DFT results

## SrGeS3 (space group Pm-3m)
DFT-HSE06 results
volume: 21.7 Å³ per atom

## cubic barium lead hafnium oxide BaPbHf<sub>2</sub>O<sub>6</sub> (space group Fm-3m, #225)
r2SCAN+rVV10 results
volume: 14.2 Å³ per atom

## hexagonal Nb-Au-Al compound NbAuAl (space group P6<sub>3</sub>/mmc, #194)
MS1 results
volume: 16.5 Å³ per atom

## β-molybdenum disilicide
PET-MAD-S 1.6 (machine-learned potential) results
volume: 13.2 Å³ per atom
observed: MoSi2 (I4/mmm): volume 13.42 Å³/atom (diffraction)

## Sc2MnCdC (space group P4/mmm)
DFT (LDA) results
remark: not the ground state; doubtful
volume: 15.0 Å³ per atom

## hexagonal SiSn (space group P6<sub>3</sub>mc, #186)
DFT (LDA) results
volume: 26.2 Å³ per atom

## rhombohedral Na<sub>5</sub>H<sub>4</sub>F (space group R-3m, #166), -0.5% equibiaxial strain in (0001)
PET-MAD-S 1.6 (machine-learned potential) results
volume: 13.1 Å³ per atom

## V3Cr5 (space group P4/mmm)
DFT-PBEsol results
volume: 11.8 Å³ per atom

## hexagonal Mo-Co compound MoCo<sub>7</sub> (space group P-6m2, #187)
SevenNet-l3i5 (machine-learned potential) results
volume: 11.2 Å³ per atom

## KPbF3 (space group Pm-3m)
PBEsol+D3 results
volume: 21.2 Å³ per atom

## tetragonal GeZr<sub>2</sub>C<sub>2</sub>Sn (space group I-4m2, #119)
HISS results
volume: 19.1 Å³ per atom

## Ti2Co3NiAl10 (space group Amm2), +0.8% uniaxial strain along [010]
DFT-PBEsol results
volume: 13.6 Å³ per atom

## rhombohedral lithium lanthanum niobium oxide LiLa<sub>2</sub>NbO<sub>6</sub> (space group R3, #146)
DFT-PBEsol results
volume: 12.4 Å³ per atom

## monoclinic C<sub>14</sub>H<sub>12</sub>F<sub>4</sub>At<sub>2</sub>N<sub>2</sub> (space group P2<sub>1</sub>/c, #14)
r2SCAN+D3(BJ) results
volume: 12.0 Å³ per atom

## orthorhombic Ga<sub>5</sub>In<sub>3</sub>Sb<sub>5</sub>As<sub>3</sub> (space group Pmm2, #25)
DFT-r2SCAN results
volume: 28.8 Å³ per atom

## orthorhombic Pd-Cu-Sn compound Pd<sub>3</sub>Cu<sub>3</sub>Sn<sub>2</sub> (space group Pmmm, #47)
PET-OMat-S (machine-learned potential) results
volume: 15.5 Å³ per atom